DFT results

1. ordered YTa0.5Nb0.5O4 (#21), uniaxial [001] strain of +2.4%, laterally clamped: PBE (remark: doubtful) hole eff. mass (directional harmonic avg.) 2.921 m_e
2. Pd6Ge2Si (P-6): MACE-MPA-0 (machine-learned potential) compression modulus 147 GPa
3. La2LuO6Y (#156), under 1.5 GPa pressure: WC calculated min. direct gap 3.467 eV
4. Re3SnS6Se2 (Pm): optB88-vdW formation energy from the elements -0.34 eV/atom
5. Hf2VY (#25): PET-OMat-S (machine-learned potential) cell volume per atom 22.4 Å^3/atom
6. Ga2CS (R3m), +1% uniaxial strain along [0001]: MS2 calculated band-gap energy 1.08 eV
7. Au3InSn4 (#164), -1.5% (11-20) biaxial strain: PBEsol electronic DOS in a window of about ±0.4 eV centered on the Fermi energy 0.413 states/eV per atom, strain energy 2.332 meV per atom, average in-plane stress (σxx + σyy)/2 (tensile > 0) -1.014 GPa
8. Co7Rh (#12), uniaxial strain ε = -1% along [001]: PET-OMat-S (machine-learned potential) strain energy 0.866 meV per atom, uniaxial stress (+ tensile, − compressive) -2.357 GPa
9. LiCaAlF6 (P-31c), +0.75% biaxial strain in the (0001) plane: LDA electron band mass 0.57 m_e
10. wurtzite AlAs (P63mc), +3.6% biaxial strain in the (10-10) plane: PBEsol cell volume per atom 24.0 Å^3/atom; vs experiment: unstrained AlAs (F-43m): volume = 22.67 Å³/atom (diffraction)
11. FeNi (#99), starting from the P4mm structure: PBE cell parameter a 2.506 angstrom, length of lattice vector c 10.88 angstrom, theoretical density 8.357 g/cm³, mean distance to the closest neighbouring atom 2.505 angstrom, d_min(Ni–any atom) 2.505 angstrom; vs experiment: FeNi (tetrataenite, P4/mmm): density = 8.275 g/cm³ (calculated from cell)
12. AgBiS2 (#38): PBEsol formation energy from the elements -0.18 eV/atom; vs experiment: AgBiS2 (phase not stated): formation enthalpy = -118.6 kJ/mol (298 K, EMF)
13. GaAlAsSb (P3m1): SCAN formation energy from the elements -0.25 eV/atom
14. BC2Ta (#186): PET-OMat-S (machine-learned potential) (remark: without LO-TO splitting) highest optical phonon frequency at Γ 837 cm⁻¹
15. O4SiTi (#82): PBEsol calculated min. direct gap 4.325 eV
16. ordered Ge2.5Si0.5N4 (#82): PET-OMat-S (machine-learned potential) formation energy from the elements -0.21 eV/atom